crystal, space group, case, experimental value, functional, remark, result
Zn5SeTe4, I-4, "(100) surface, 18.9 Å film", -, PET-MAD-S 1.6 (machine-learned potential), -, surface formation energy 0.64 J m-2
hexagonal La2O3, -, "F_O (6-fold site), under +1.5% of biaxial strain in the (0001) plane, 1 in 18", -, PBEsol, -, substitution energy E_sub 0.53 eV
δ-GaSe, -, "ultrathin sheet, 3 layers", GaSe (phase not stated): electron affinity = 3.35 eV, LDA, -, CBM depth below vacuum 4.47 eV
GeHfTe4(110), "Cmc2_1, orthorhombic", 3.8 Å film, "bulk GeHfTe4 (Cmc21): optical gap = 0.6 eV (assuming an indirect gap, at room temperature, from a Tauc plot of absorption)", PBE, -, computed electronic band gap 1.18 eV
BaO6SrTi2, "Pm, monoclinic", "neutral V_Ti, 30-atom cell, from the pure elements", -, r2SCAN, doubtful: it includes the strain energy of another functional's geometry, formation enthalpy 16.05 eV
NiCu2, -, "(010) film, about 11 Å thick, with Fe for the outermost Cu", -, PBEsol, doubtful, largest local magnetic moment (spin contribution) 2.813 μB
Ge2Sc2Te5, "P-3m1, trigonal", -, -, rev-vdW-DF2, -, cell length a 4.169 angstrom; c 17.06 angstrom
rock-salt CsH, -, -, volume = 32.40 Å³/atom (diffraction), PBE+D3, -, cell volume per atom 32.1 Å^3/atom
Li4N2Sr, "I4_1/amd, tetragonal", -, -, vdW-DF-cx, doubtful: it includes the strain energy of another functional's geometry, formation energy per atom -0.51 eV atom⁻¹
GeSb2Se2Te2(10-11), "R-3m, rhombohedral", 7.1 Å film, -, LDA, -, density of states within about 0.2 eV of the Fermi energy 0.363 states/eV per atom
GeSi4Sn, "Cm, monoclinic", -, -, PBEsol, -, density of states within about 0.4 eV of the Fermi energy 0.047 states/eV per atom
rutile O2Ti, "P4_2/mnm, tetragonal", "neutral V_Ti, 24-atom cell", -, r2SCAN, -, cell spin magnetic moment 4 μB
zinc-blende GaN, -, "In_Ga, 1 in 16", "undoped GaN (β, F-43m): band gap = 3.23 eV (300 K, direct)", PBEsol, -, computed widest gap in the density of states around E_F 1.516 eV; computed energy separation between the highest filled and lowest empty states 1.516 eV
EuF2, "Fm-3m, cubic", -, "a = 5.85 Å (cubic), density = 6.5 g/cm³ (cubic)", PBEsol, -, cell length a 5.750 angstrom; calculated density 6.637 g cm⁻³; average distance from each atom to its closest neighbor 2.490 angstrom; minimum nearest-neighbour distance 2.490 angstrom
As5In6P, "Cm, monoclinic", -, -, PET-OMat-S (machine-learned potential), -, elastic Debye temperature θ_D 245.2 K
Cd2HgF6, Immm, "(100) surface, 3.8 Å film", -, PBE+D3, doubtful: it includes the strain energy of another functional's geometry, surface formation energy 0.75 J m-2
PbSi3C3Sn, R3m, -, -, rev-vdW-DF2, -, cell length a 3.138 angstrom; c 42.84 angstrom; calculated density 6.084 g cm⁻³; average distance from each atom to its closest neighbor 2.064 angstrom; average interlayer distance d 14.28 angstrom
CoIrPt6Si8, "Cm, monoclinic", -, -, PET-OMat-S (machine-learned potential), -, formation energy per atom -0.67 eV atom⁻¹
Mo2SSe3, "P3m1, trigonal", "neutral V_Se (site 3 of 3), 24-atom cell, from the pure elements", -, vdW-DF2, doubtful: it includes the strain energy of another functional's geometry, formation enthalpy 1.63 eV
AsCd2O6P, -, ultrathin sheet, -, PBEsol, -, average in-plane Young's modulus Y_2D 61.67 N/m
CoAs, Pnma, -, -, PBE, -, density of states within about 0.4 eV of the Fermi energy 0.579 states/eV per atom; largest local magnetic moment (spin contribution) 0.257 μB
LaYNi2C4, Pmm2, "neutral Y vacancy, 32-atom cell", -, PBE, -, density of states within about 0.4 eV of the Fermi energy 0.318 states/eV per atom
Mo2STe7W2, "Pm, monoclinic", "ultrathin sheet, 1 layer", -, PBE+rVV10L, doubtful, WF 4.44 eV
NbO5Ta(010), "P2_1/m, monoclinic", 7.7 Å film, -, PBEsol, -, CBM depth below vacuum 4.09 eV